Formula & Space group & System & Theory & Volume [Å³/atom] & experimental value \\
\hline
Pd$_{4}$AuSn & C2 & - & DFT-PBEsol & 15.7 & - \\
Zr$_{6}$WPt & I4/mmm & at 1.5 GPa & DFT-HSE06 & 20.4 & - \\
Pd$_{2}$CuAl & P4/mmm & - & DFT-PBEsol & 13.4 & - \\
Al$_{2}$GeO & I$\bar{4}$2d & - & DFT-r2SCAN & 15.7 & - \\
Nb$_{4}$AsP$_{3}$ & C2 & +0.75% biaxial strain in the (001) plane & DFT-r2SCAN & 16.6 & - \\
rock-salt tin monophosphide & - & - & PET-OMAD-S (machine-learned potential) & 20.9 & - \\
NiCuAs & F$\bar{4}$3m & - & DFT-r2SCAN & 13.9 & - \\
InAl$_{4}$N$_{2}$P$_{3}$ & R3m & +1% biaxial strain in the (10-10) plane & DFT-PBEsol & 17.4 & - \\
SiGe$_{9}$ & Cm & - & GFN1-xTB (tight binding) & 24.1 & - \\
Pd$_{3}$Si$_{2}$ & R$\bar{3}$m & -2.4% biaxial strain in the (0001) plane & DFT-r2SCAN & 13.9 & - \\
Ti3AlC & Pm-3m & - & DFT (LDA) & 13.8 & - \\
Li$_{4}$ZrS$_{4}$ & I$\bar{4}$2m & - & SevenNet-l3i5 (machine-learned potential) & 22.7 & - \\
chromium silicon telluride & R$\bar{3}$ & - & r2SCAN+D3(BJ) & 27.7 & - \\
Pd$_{2}$AgZn & Fm$\bar{3}$m & at 16 GPa & WC & 13.6 & - \\
YTeH & P$\bar{6}$m2 & -2.4% uniaxial strain along [0001] & SevenNet-0+D3(BJ) (machine-learned potential) & 18.4 & - \\
MgZnPb$_{2}$As$_{4}$ & I$\bar{4}$ & - & DFT-r2SCAN & 27.9 & - \\
YBi$_{3}$O$_{2}$S$_{4}$ & Cm & - & SevenNet-0 (machine-learned potential) & 21.4 & - \\
GaAlNAs & P3m1 & - & DFT-HSE06 & 16.5 & - \\
Rb$_{2}$K$_{3}$AgO$_{2}$Te & Pmm2 & - & MACE-MPA-0 (machine-learned potential) & 32.5 & - \\
vanadyl arsenate & P4/nmm & - & vdW-DF2 & 13.6 & VAsO5 (P21/c): volume 11.92 Å³/atom (298 K, diffraction) \\
TaBiV$_{2}$O$_{10}$ & Amm2 & - & DFT-PBEsol & 15.8 & - \\
LaPdSi & P$\bar{6}$m2 & +1.2% uniaxial strain along [1-100] & DFT-r2SCAN & 22.6 & - \\
RuNi$_{2}$Cu & P$\bar{6}$m2 & -2.25% uniaxial strain along [1-100] & DFT-r2SCAN & 11.6 & - \\
GaAlPSb & Pmm2 & +3% biaxial strain in the (010) plane & DFT-r2SCAN & 25.6 & - \\